* TlAgS (space group Pnma): PBE heat of formation -0.21 eV atom⁻¹; vs experiment: formation enthalpy -72.91 kJ/mol (298 K, EMF)
* Lu₂ZnSe₄ (space group Fd3̄m): HSE06+D3 heat of formation -1.70 eV atom⁻¹
* NiHf2S4 (space group C2/m): r2SCAN heat of formation -1.44 eV atom⁻¹
* ordered GdBr₀.₅Cl₁.₅ (space group P3m1): r2SCAN heat of formation -2.26 eV atom⁻¹